With HSE, we obtain for BiTlCs2Cl6 (space group Fm-3m) a calculated direct gap Eg,dir of 2.885 eV.

Calculations on Nb2SeS (space group Pmm2) (ordering with Pmm2 symmetry, 50% of pairs unlike) with SevenNet-l3i5 (machine-learned potential) yield an energy measured from that of the Pmm2 ordering with an unlike-pair fraction of 25% of -18.98 meV/atom.

Calculations on SnMg6O8 (space group Fm-3m) (ε_biax = -1.5% in the (001) plane) with HSE (remark: doubtful) yield a directionally averaged hole effective mass (harmonic mean) of 1.453 m₀.

With PET-OMat-S (machine-learned potential), we obtain for InCoZrMg (space group P4/nmm) an atomic volume of 18.6 Å^3/atom.

Calculations on Co2CrGe Heusler alloy with GGA-PBEsol yield a near-Fermi-level density of states (DOS, window half-width ≈ 0.2 eV) of 0.615 states/eV per atom, an average band velocity magnitude at EF of 1.916 10⁵ m/s, a spin polarization ratio near the Fermi energy of 98.10 % and a highest spin magnetic moment among all atomic sites of 2.091 Bohr magnetons.

Calculations on WNb2Ge2Si4 (space group C2/m) (+3% uniaxial strain along [001]) with vdW-DF3-opt1 yield a calculated band gap Eg of 0.00 eV.

With WC, we obtain for SnInAg (space group C2/m) a near-Fermi-level density of states (DOS, window half-width ≈ 0.2 eV) of 0.461 states/eV per atom.

Calculations on Cu8U3ScSi8 (space group I4mm) with r²SCAN yield a magnetization M of 0.39 μ_B/atom.

Calculations on GaPdPtPr (space group P63mc) with GGA-PBEsol yield a magnetization M of 0.55 μ_B/atom.

Calculations on Ce2IrGe (space group P21/m) with GGA-PBEsol yield an E_f of -0.71 eV/atom.

With HSE06+D3(BJ), we obtain for AlSH (space group P1) a calculated band gap Eg of 2.82 eV.

Calculations on B2 ScCu with LDA yield an E_f of -0.27 eV/atom.

Calculations on Zn2Hg2STe3 (space group Pmmm) with HSE (remark: doubtful: it includes the strain energy of another functional's geometry) yield an E_f of -0.13 eV/atom.

Calculations on AlRuBi2O6 (space group R-3) with MACE-MPA-0 (machine-learned potential) (remark: without LO-TO splitting) yield a maximum zone-center phonon frequency (no LO-TO splitting) of 578 cm⁻¹.

With r2SCAN+rVV10, we obtain for Ga2B4As3Sb3 (space group P3m1) an E_f of 0.09 eV/atom.

With PBEsol+DMFT, we obtain for Ni7Mn (space group I4/mmm) a maximum dynamically screened moment of a d shell in the paramagnetic state of 3.394 Bohr magnetons and a maximum instantaneous local moment of a d shell of 3.587 Bohr magnetons.

With HLE16, we obtain for PdZrHfS6 (space group P1) (remark: doubtful) an electron effective mass of 0.83 m₀.

With GGA-PBEsol, we obtain for Cd3MgSeTe3 (space group P3m1) (ε_biax = -2.4% in the (0001) plane) an optical transition energy (median) of 4.348 eV, a strain energy of 8.856 meV/atom and a ⟨σ∥⟩ (tension positive) of -1.761 GPa.

Calculations on CF4 phase II (at 8 GPa) with rVV10 (remark: doubtful: two programs disagree under rVV10) yield a calculated band gap Eg of 9.68 eV.

Calculations on NbS2 (space group R-3m) (uniaxial strain ∥ [1-100]: +3%) with HSE06+D3(BJ) yield an atomic volume of 18.7 Å^3/atom.

In the lab, NbIr (P4/mmm) shows a volume of 15.65 Å³/atom (diffraction). With GGA-PBEsol, we obtain for NbIr (space group Pmma) an atomic volume of 15.5 Å^3/atom.

Calculations on Sc4Au3Cu (space group P4/mmm) (+0.75% biaxial strain in the (001) plane) with GGA-PBEsol yield a calculated band gap Eg of 0.00 eV.

With GAM, we obtain for In2Al2PAs3 (space group P3m1) an E_f of 0.06 eV/atom.

Calculations on BiIn (space group P4/nmm) (ε_biax = -2.4% in the (100) plane) with MS0 (remark: doubtful) yield a near-Fermi-level density of states (DOS, window half-width ≈ 0.2 eV) of 0.249 states/eV per atom, an average band velocity magnitude at EF of 6.938 10⁵ m/s and a strain energy of 6.488 meV/atom.